DFT results

According to r2SCAN, Al2NP (#160) (pressure: 2.5 GPa) has an a of 3.433 Å, a cell parameter along the c axis of 17.27 Å, a D_calc of 2.797 g/cm^3, an average nearest-neighbour interatomic distance of 2.014 Å, a shortest center-to-vertex distance in the N coordination polyhedron of 1.888 Å and a maximum distance from N to its first-shell neighbors of 2.049 Å.

According to LAK, Ga3AlN3As (Pm) (-1.2% biaxial strain in the (001) plane) has a density of states within about 0.2 eV of the Fermi energy of 0.035 states/eV per atom.

According to PET-MAD-S 1.6 (machine-learned potential), WAlYSe6 (#149) has a V/N of 24.7 A^3/atom.

According to r2SCAN, YScInN3 (P3m1) (-1% biaxial strain in the (0001) plane) has an a of 3.306 Å, a cell parameter along the c axis of 8.061 Å, a D_calc of 6.325 g/cm^3, an average nearest-neighbour interatomic distance of 2.311 Å, a shortest center-to-vertex distance in the Sc coordination polyhedron of 2.263 Å and a maximum distance from Sc to its first-shell neighbors of 2.316 Å.

According to LAK, Ti3CN2 (#139) has a density of states within about 0.2 eV of the Fermi energy of 0.339 states/eV per atom.

According to PBEsol, Rh2CaMgGe2 (#99) has a compression modulus of 80 GPa.

According to PET-OMat-S (machine-learned potential), Sn2Cu2Co (#187) has a formation energy per atom of -0.06 eV atom⁻¹.

At the r2SCAN level, ZnCdHg2O4 (#121) shows a V/N of 15.7 A^3/atom.

According to PBEsol, B8 MgTe (shear strain of +3% between the [1-100] and [11-20] directions) has a lowest zone-center optical phonon frequency (negative if imaginary) of 93.55 cm⁻¹, an orientationally averaged electronic relative permittivity εr,∞ of 9.049 and a polarization-averaged long-wavelength refractive index of 3.008.

At the r2SCAN+rVV10 level, GeBi2Te4 (R-3m) (on the lattice of SnBi2Te4) shows an average nearest-neighbour interatomic distance of 3.054 Å and a mean bond length between the Ge site and its 6 nearest neighbours of 3.034 Å.

According to HSE06, InSb3Se4Te2 (#160) has a calculated band gap of 0.60 eV.

At the HSE06 level, InHf3N4 (#221) shows a density of states within about 0.4 eV of the Fermi energy of 0.218 states/eV per atom, a highest phonon frequency at q = 0 for the cell used in the calculation of 489.9 cm⁻¹ and a mixing energy relative to HfN and InN in the Fm-3m structure of 118.7 meV/atom.

At the PBEsol level, δ-Al3Ni2 (P-3m1) (-2% uniaxial strain along [11-20]) (remark: without LO-TO splitting) shows a top zone-centre optical mode of 388 cm⁻¹.

At the HSE06 level, TaAlSr2O6 (#123) shows a V/N of 12.0 A^3/atom.

At the PBEsol on HSE06 bands+SOC level, SiP (#160) shows a hole mobility in the ab plane at 300 K of 115.0 cm²/Vs.

At the PBEsol level, Pd2Nb3Zr5 (#38) shows a density of states within about 0.4 eV of the Fermi energy of 1.145 states/eV per atom and a highest phonon frequency at q = 0 for the cell used in the calculation of 227.5 cm⁻¹.

At the HSE06 level, ZnMg3Ca2 (#166) shows a density of states within about 0.2 eV of the Fermi energy of 0.598 states/eV per atom.

In the lab, unstrained Y2GeO5 (C2/c) shows a volume of 14.09 Å³/atom (300 K, diffraction). At the PBEsol level, Y2GeO5 (#36) ((001) biaxial strain, ε = -1%) shows a V/N of 13.0 A^3/atom.

According to HSE06, fergusonite LuNbO4 (C2/c) (+2% biaxial strain in the (001) plane) has a V/N of 12.1 A^3/atom.

At the PBEsol level, GaInIr2 (#123) (remark: without LO-TO splitting) shows a top zone-centre optical mode of 229 cm⁻¹.

At the PBEsol level, InCuCl4 (#82) shows a compression modulus of 5 GPa.

At the SevenNet-l3i5 (machine-learned potential) level, SnNi2Er2 (#71) (remark: not the ground state) shows a lowest zone-center optical phonon frequency (negative if imaginary) of 84.19 cm⁻¹.

According to r2SCAN, RhGaLi2O4 (#10) has a D_calc of 5.709 g/cm^3, an average nearest-neighbour interatomic distance of 2.038 Å, an a of 5.060 Å, a b-axis length of 2.967 Å, a cell parameter along the c axis of 5.156 Å and a cell angle beta (conventional cell) of 109.7 deg.

At the HSE06 level, Zn2Ag2Ca3P4 (#164) shows a lowest zone-center optical phonon frequency (negative if imaginary) of 57.79 cm⁻¹.